| Compound | Symmetry | System | Functional | Remark | Result | lab value |
|---|---|---|---|---|---|---|
| KMgSb | P4/nmm | - | HSE06 | - | calculated energy gap 1.88 eV | - |
| ZnAl$_{2}$SiAs$_{4}$ | I-42m | - | HSE06 | - | calculated direct gap E$_{g}$^dir 1.94 eV; calculated band gap with SOC 1.86 eV | - |
| Cd$_{3}$Sb$_{2}$O$_{8}$ | I4$_{1}$/a | - | r²SCAN | - | shear elastic modulus 52 GPa; Young's modulus E 141 GPa | - |
| AlMoF$_{6}$ | R-3 | temperature: 300 | Boltzmann equation in r2SCAN+U+rVV10 | - | r2SCAN+U BTE mode-averaged phonon linewidth normalized by frequency at 300 K 1.62 %; proportion of κ$_{lat}$ due to intermode phonon tunnelling at 300 K (Boltzmann transport, r²SCAN+U) 2.45 % | - |
| CsSbTeO$_{6}$ | Imma | temperature: 300, bands: hse06, carriers: electrons, doping: 19 | AMSET (r2SCAN's bands fitted to HSE06's, with spin-orbit coupling) | - | AMSET thermopower at n = 10¹⁹ cm⁻³ and T = 300 K -133 μV/K; AMSET power factor at 300 K and optimal electron doping 3.1 μW/(cm K²); maximum n-type power factor along the best axis at 300 K (AMSET) 3.2 μW/(cm K²); ratio of the maximum n-type power factor along the best axis to the worst-axis power factor at the same carrier concentration (AMSET, 300 K) 1.1; ZT at optimal n-type doping (T = 300 K, assumed κ$_{L}$) 0.08 | - |
| awaruite (FeNi$_{3}$) | - | - | r²SCAN | - | calculated density 8.87 g/cm³; energy relative to the most stable decomposition products -29 meV atom⁻¹; crystal binding energy relative to isolated atoms 4.79 eV per atom; density of states at the Fermi energy 0.61 per eV per atom | - |
| MnIn2O4 | Fd-3m | temperature: 300, grain: 50 | r2SCAN+U | without scattering by spins | phonon thermal conductivity κ$_{ph}$ in the direction where it is highest, from the Boltzmann equation with r2SCAN+U at 300 K 20.01 W m⁻¹ K⁻¹; directionally averaged isotopically pure lattice thermal conductivity κ$_{lat}$ at 300 K from the Boltzmann transport equation with r²SCAN+U 20.03 W m⁻¹ K⁻¹; r2SCAN+U phonon thermal conductivity in the a direction at 300 K from Boltzmann transport theory 20.01 W m⁻¹ K⁻¹; b-axis κ$_{L}$ at 300 K from the phonon BTE with r2SCAN+U 20.01 W m⁻¹ K⁻¹; c-axis lattice thermal conductivity at 300 K from the Boltzmann transport equation with r2SCAN+U 20.01 W m⁻¹ K⁻¹ | - |
| YAgSe$_{2}$ | P3m1 | temperature: 900, bands: hse06, carriers: holes, doping: 19 | AMSET without the carriers' screening of phonons (r2SCAN's bands fitted to HSE06's, with spin-orbit coupling) | - | thermoelectric power from AMSET for 10¹⁹ holes/cm³ at 900 K 505 μV/K; p-type PF_max (AMSET, 900 K) 13.6 μW/(cm K²); maximum p-type power factor along the best axis at 900 K from AMSET 15.7 μW/(cm K²); p-type power factor anisotropy at 900 K (AMSET, best-axis peak over worst-axis value at the same doping) 1.4; dimensionless figure of merit at 900 K, optimized over hole concentration, for an assumed phonon thermal conductivity 0.71 | - |
| Ni2Be3Si | P31m | - | r²SCAN | - | net magnetic moment μ 0.00 μB/atom | - |
| CrB$_{2}$ | P6$_{3}$/mmc | - | r²SCAN | - | bulk elastic modulus 278 GPa | CrB2 (P6/mmm): bulk modulus = 228 GPa |
| W$_{23}$Si$_{44}$Bi$_{8}$As$_{2}$ | P4/mmm | pH: 7 | a Pourbaix diagram (r2SCAN, with tabulated energies of ions and oxides) | - | aqueous decomposition free energy ΔG$_{pbx}$ at 1.23 V and pH 7 7.78 eV per atom; proportion of atoms other than O and H forming aqueous or gaseous species at 1.23 V and pH 7 84 %; volume of O-bearing solid corrosion products normalized to the volume of material consumed (pH 7, 1.23 V) 0.4 | - |
| Cs$_{2}$Zn$_{3}$Te$_{4}$ | Ibam | temperature: 300 | Boltzmann equation in PET-MAD, on a structure that the potential relaxed and DFT didn't | - | average lattice thermal conductivity at 300 K from the Boltzmann transport equation with a machine-learned potential 0.68 W m⁻¹ K⁻¹; highest principal lattice thermal conductivity at 300 K from the Peierls–Boltzmann equation with a machine-learned force field 0.79 W m⁻¹ K⁻¹; lowest directional lattice thermal conductivity at 300 K from the Boltzmann transport equation with a machine-learning interatomic potential 0.50 W m⁻¹ K⁻¹; lattice thermal conductivity anisotropy ratio κ$_{max}$/κ$_{min}$ at 300 K (BTE, machine-learned potential) 1.59; isotropic average of κ$_{l}$ at 300 K in the absence of isotopic disorder (MLFF-based Boltzmann transport calculation) 0.69 W m⁻¹ K⁻¹; phonon ⟨Γ/ω⟩ at 300 K (MLIP, BTE) 3.10 % | - |
| Ag2NOF7 | P1 | (-111) surface | r2SCAN+rVV10 | may be polar | E$_{surf}$ 0.35 J m-2 | - |
| (001) CsYFe$_{4}$As$_{4}$ surface | P4/mmm | - | r²SCAN | - | WF 0.79 eV | - |
| Fe$_{2}$Sb$_{2}$O(CO$_{2}$)$_{2}$F$_{14}$ | P1 | - | r2SCAN+U+rVV10 | - | net magnetic moment μ 0.00 μB/atom | - |
| LiSr$_{6}$Al$_{6}$SbO$_{18}$ | R-3 | carriers: electrons | HSE06 with spin-orbit coupling where it matters | - | conduction-band effective mass 0.48 m_e | - |
| Si4ON4 | Pmc21 | - | r²SCAN | - | calculated density 2.76 g/cm³; energy relative to the most stable decomposition products 71 meV atom⁻¹; crystal binding energy relative to isolated atoms 5.96 eV per atom | - |
| K$_{5}$Na$_{2}$Mg$_{7}$H$_{8}$F$_{13}$ | P-4m2 | - | r²SCAN | - | net magnetic moment μ 0.00 μB/atom | - |
| GaAl4 | I4/m | spin-orbit: if heavy | phonons alone in r2SCAN, at 300 K | - | intrinsic (phonon-limited) resistivity ρ at 300 K 3.57 μΩ cm; r2SCAN electron mean free path at 300 K, including any spin-orbit correction 17.0 nm | - |
| (211) InAl$_{3}$As$_{4}$ surface | I-42m | - | r2SCAN+rVV10 | - | E$_{surf}$ 1.06 J m-2 | - |
| InF$_{2}$ | Fm-3m | - | a learned potential, harmonic, on a structure that the potential relaxed and DFT didn't | - | MLIP-predicted lowest ω$_{opt}$(Γ) (< 0 if imaginary) 108 1/cm; maximum phonon frequency at Γ from a machine-learned interatomic potential (no NAC) 240 1/cm; lowest phonon frequency at cell-doubling wavevectors from a machine-learning potential (negative if imaginary) -341 1/cm; imaginary soft-mode frequency from an ML potential (most negative value, 0 if none) -341 1/cm; MLIP maximum phonon frequency 240 1/cm | - |
| (111) L12 Co$_{3}$Pt surface | - | - | r²SCAN | - | WF 5.01 eV | - |
| La$_{4}$Ti$_{3}$O$_{12}$ | R-3 | - | r²SCAN | - | formation energy per atom -3.65 eV per atom | - |
| BeAlAsTe | Pmm2 | - | r²SCAN | - | r2SCAN high-frequency relative permittivity 7.88 | - |
| TaNbO$_{5}$ | Cc | - | r²SCAN | - | shear elastic modulus 71 GPa; Young's modulus E 180 GPa | - |
| Rb$_{7}$Th$_{2}$PSe$_{10}$ | Cm | - | r2SCAN+rVV10 | - | net magnetic moment μ 0.00 μB/atom | - |
| CaV2O6 | I4mm | (112) surface | r²SCAN | may be polar | E$_{surf}$ 1.30 J m-2 | - |
| (112) BeGeN$_{2}$ surface | P-4m2 | - | r2SCAN+rVV10 | - | ionisation energy 6.27 eV | - |
| Ag$_{2}$PdO$_{3}$ | C2/m | - | AMSET without the carriers' screening of phonons (r2SCAN's bands fitted to HSE06's, with spin-orbit coupling) | - | μ$_{e}$ (AMSET, 900 K) 17 cm² V⁻¹ s⁻¹; AMSET power factor at 900 K and optimal electron doping 26.1 μW/(cm K²); AMSET thermopower at n = 10¹⁹ cm⁻³ and T = 900 K -487 μV/K; ZT at optimal n-type doping (T = 900 K, assumed κ$_{L}$) 1.36; AMSET electron mobility along the second-best axis at 900 K 14 cm² V⁻¹ s⁻¹; intrinsic electron–polar-phonon scattering rate at 900 K 98.7 per ps | - |
| Ru$_{4}$GaGe$_{3}$ | R3 | - | r2SCAN+rVV10 | - | formation energy per atom -0.30 eV per atom | - |
| CdZnSb2 | P212121 | temperature: 300, bands: hse06, carriers: electrons, doping: 19 | r2SCAN's bands fitted to HSE06's (with spin-orbit coupling) | - | HSE06+SOC band gap of the bands used 0.43 eV | - |
| Mg2GaWO(OH)5Se2 | Pm | - | r2SCAN+rVV10 | - | volume 10.7 Å^3/atom | - |